At the MACE-MPA-0 (machine-learned potential) level, the (11-20) surface plane of N1 Nb1 Ta1 [#156] (6.2 Å thick layer) shows a surface energy of 2.32 J/m2. At the r2SCAN level, α-quartz GeO2 shows a Voigt–Reuss–Hill shear modulus of 27.24 GPa, an E_VRH of 67.03 GPa, an elastic stiffness c11 of 62.35 GPa, an elastic stiffness c12 of 23.80 GPa, an elastic stiffness c13 of 25.27 GPa and an elastic stiffness c33 of 111.4 GPa. Measurements on GeO2 (P3121) find a C11 of 68.1 GPa (single crystal, Brillouin scattering), a C12 of 22 GPa (single crystal, Brillouin scattering), a C13 of 32 GPa (single crystal, Brillouin scattering) and a C33 of 118.8 GPa (single crystal, Brillouin scattering). Measurements on GeO2 (amorphous, vitreous) find a Young's modulus of 45 GPa (77 K). Measurements on GeO2 (tetragonal, P42/mnm) find a shear modulus of 150 GPa. According to PET-OMat-S (machine-learned potential), the (100) surface plane of Ge1 Si3 Sn2 [#44] (4.1 Å slab, dangling bonds saturated with H) has a γ (relative to bulk and molecular H2) of 0.175 J/m2. At the PBEsol level, a neutral vacant Hf site in rocksalt HfC (in the hafnium-rich limit, using a cell of 32 atoms) shows a ΔE_f of 9.49 eV. According to PBE, Te at the As position in Al2 As1 Sb1 [#156] (1 of 9 replaced) has a lattice parameter a of 4.264 Å, a c-axis length of 6.925 Å, a mean dopant-site bond length (CN = 4) of 2.785 Å and a ΔV/V (per-atom volumes) of 2.009 %. According to PBE+SOC, C2 Nb1 Ta1 [#187] has a DOS near E_F (about ±0.2 eV) of 0.433 states/eV per atom and an average band velocity magnitude at E_F of 6.044 10⁵ m/s. According to RPBE, Pb at the Al position (next to 9 Al, 2 Mo and 3 Ru) in Al4 Mo1 Ru1 [#65] (1 of 24 replaced) has a DOS near E_F (about ±0.4 eV) of 0.794 states/eV per atom. According to RPBE, a sheet of α-TiNBr [Pmmn] (1 layer) has a calculated bandgap energy of 0.63 eV. At the SevenNet-l3i5 (machine-learned potential) level, S1 Se2 Te1 Zn4 [#111] shows a V/N of 24.2 Å³ per atom. At the HSE06@PBE level, an ultrathin sheet of Al3 Ga1 In2 S2 Se4 shows a calculated bandgap energy of 2.68 eV. According to PBE, a thin (110)-oriented layer of S1 Zn1 (ca. 10 Å thick) has an E_vac − E_CBM of 3.45 eV. According to SevenNet-0 (machine-learned potential), Ba3 O9 Sn1 Zr2 [#65] has an incompressibility of 148 GPa. According to LDA, F substituting for O in rutile SnO2 [P42/mnm] (under +3% of biaxial strain in the (001) plane, 25% F) has a calculated largest energy gap near the Fermi level of 0.243 eV and a calculated gap between the highest occupied and lowest unoccupied levels of 0.000 eV. As measured, undoped SnO2 (rutile, P42/mnm) has a band gap of 3.54 eV (298 K, direct). At the PBE level, a neutral vacant Nb site in full-Heusler NbFe2Al (periodic cell with 32 atoms) (remark: doubtful: the moment doesn't fit the electron count, so bands are partly filled on this k-mesh) shows a total magnetic moment per cell of 4.359 μB and a largest local magnetic moment (spin contribution) of 0.708 μB. According to PBE, the (100) surface plane of Ge1 Ru2 Si1 [#4] (4.8 Å thick layer) has an average nearest-neighbor distance ⟨d_NN⟩ of 2.435 Å, a film thickness measured between the outermost atomic centers of 3.382 Å and a minimum interatomic distance of 2.376 Å. According to PBEsol, the (11-20) surface of MgCu3 [R-3m] (6.8 Å film) has an electron work function of 3.89 eV. According to PBEsol, neutral Ag on the Sb site in Ag1 Sb1 Te2 [#166] (periodic cell with 28 atoms) has an average outward relaxation of the first-neighbor shell around the defect of -0.084 Å and a maximum host-atom displacement of 0.105 Å. According to PBEsol, Mg4SSeTe2 [Pmm2] has a Voigt–Reuss–Hill shear modulus of 13.62 GPa, an E_VRH of 36.99 GPa and a highest Gamma-point phonon wavenumber of the calculated cell of 315.9 cm^-1. At the PBE level, the (110) surface plane of Al2 Co1 Cu1 [#123] (6.1 Å thick layer) shows a DOS near E_F (about ±0.2 eV) of 0.558 states/eV per atom and a spin polarization ratio near the Fermi energy of -13.84 %. At the MACE-MPA-0 (machine-learned potential) level, Ni2 Pd1 Pt1 [#47] shows a formation energy of -0.04 eV/atom. According to PBE, an ultrathin sheet of Pb1 Sb2 Te4 has a calculated bandgap energy of 0.75 eV. At the PBEsol level, the (100) surface of In5P3Bi2 [I-4m2] (4.4 Å film) shows an average nearest-neighbor distance ⟨d_NN⟩ of 2.570 Å, a film thickness measured between the outermost atomic centers of 4.392 Å and a minimum interatomic distance of 2.478 Å. According to PBE, Al at the Cd position in As1 Cd2 P3 Sn2 [#5] (1 of 8 replaced) (remark: doubtful) has a substitution energy E_sub of -0.19 eV. According to r2SCAN, Mg1 O1 S4 Zn4 [#44] has a V/N of 18.0 Å³ per atom.